Simulation summary

## BiSb<sub>3</sub>P<sub>4</sub>S<sub>4</sub> in P1
r²SCAN+D3(BJ) results
mean atomic volume: 26 A^3/atom

## SnGeSi in P-3m1
WC+SOC results
electronic DOS in a window of about ±0.2 eV centered on the Fermi energy: 0.048 states/eV per atom

## BaCaSi<sub>4</sub> in I-4m2
GGA-PBEsol results
heat of formation: -0.4 eV per atom

## Ti<sub>2</sub>W<sub>4</sub>CN<sub>5</sub> in P3m1
HSE06 results
calculated energy band gap: 0.0 eV

## monoclinic AlNbO<sub>4</sub> in C2/m, ε<sub>biax</sub> = -2% in the (001) plane
SOGGA results
mean atomic volume: 11 A^3/atom

## WNi3Pt in Cm
GGA-PBEsol results
polycrystalline longitudinal elastic wave velocity v<sub>l</sub>: 5.297 km s⁻¹
S-wave velocity of the polycrystalline material: 2.701 km s⁻¹
elastic-constant Debye temperature T<sub>D</sub>: 390.6 K

## Ni<sub>5</sub>AgSn<sub>2</sub> in Amm2
MACE-MPA-0 (machine-learned potential) results
remark: without LO-TO splitting
highest-frequency Γ mode without LO–TO splitting: 223 cm⁻¹

## indium gallium aluminum arsenide InGaAl3As5 in R3m, rhombohedral
r²SCAN+rVV10 results
m<sub>e</sub>*: 0.10 m_e

## Cd<sub>3</sub>InAlS<sub>6</sub> in R3m, constrained to the Zn<sub>3</sub>InAlS<sub>6</sub> lattice
LAK results
calculated energy band gap: 0.6 eV

## KSr<sub>2</sub>AsO in P4/mmm
LDA results
m<sub>e</sub>*: 0.14 m_e

## Tl2MgF4 in I4/mmm
HSEsol results
mean atomic volume: 16 A^3/atom

## α-MoB, ε<sub>biax</sub> = +1.6% in the (100) plane
OFR2 results
mean atomic volume: 10 A^3/atom
observed: unstrained MoB (I41/amd): volume 10.23 Å³/atom (diffraction)

## KBC in P-6m2
r²SCAN results
m<sub>e</sub>*: 0.21 m_e

## Ti<sub>2</sub>Rh<sub>6</sub>B in Fm-3m
r²SCAN results
electron-phonon interaction constant lambda: 0.313
mean free path of electrons at room temperature: 7.135 nm

## Zr<sub>2</sub>GeSiO<sub>8</sub> in C2/m
GGA-PBEsol results
calculated minimum direct band gap: 1.298 eV

## VRuPt<sub>2</sub> in P4/mmm
r²SCAN results
remark: doubtful
electronic DOS in a window of about ±0.2 eV centered on the Fermi energy: 0.726 states/eV per atom
Fermi-surface average of v<sub>F</sub>: 4.629 10⁵ m/s
spin polarisation of the electronic states near the Fermi level: 29.79 %
largest local magnetic moment (spin contribution): 1.200 μB